Computed values

monoclinic Bi₂Ca₆S₉ (C2/c) / r2SCAN / mean atomic volume 24.7 Å³/atom
orthorhombic Mg₃S₂Se (Immm) / r²SCAN+rVV10 / mean atomic volume 18.3 Å³/atom
orthorhombic Co₄SiY (Cmmm) / r2SCAN / mean atomic volume 13.9 Å³/atom
CaRh (Pm-3m) / r2SCAN / mean atomic volume 19.5 Å³/atom
monoclinic Mn₇NiO₁₆ (P2/m) / r2SCAN / mean atomic volume 9.1 Å³/atom
PdInTe4 (Cmcm) / r²SCAN+rVV10 / mean atomic volume 29.2 Å³/atom
tetragonal Hf₄Ru₅Si (P4/mmm) / r2SCAN / mean atomic volume 16.0 Å³/atom
rhombohedral AgAtMg₂₆Se₂₆ (R3m) / HSEsol / mean atomic volume 26.2 Å³/atom
Nd2Zr2O7 (Fd-3m) / r2SCAN / mean atomic volume 14.0 Å³/atom; vs experimental value: volume = 13.86 Å³/atom (diffraction)
tetragonal AuReTa₂ (P4/nmm) / r2SCAN / mean atomic volume 16.9 Å³/atom
Cs4Mg3Cd3Te8 (I222) / r²SCAN+rVV10 / mean atomic volume 37.6 Å³/atom
Pb5O8 (C2/m) / r²SCANh / mean atomic volume 16.8 Å³/atom
tetragonal AlGeNa (P4/nmm) / r2SCAN / mean atomic volume 21.1 Å³/atom; vs experimental value: volume = 21.46 Å³/atom (diffraction)
HfS (P63/mmc) / r2SCAN / mean atomic volume 17.4 Å³/atom
monoclinic Al₃Ti₂ (C2/m) / PBEsol / mean atomic volume 15.6 Å³/atom
monoclinic Br₂ClLa (P2₁/m) / r²SCAN+rVV10 / mean atomic volume 29.2 Å³/atom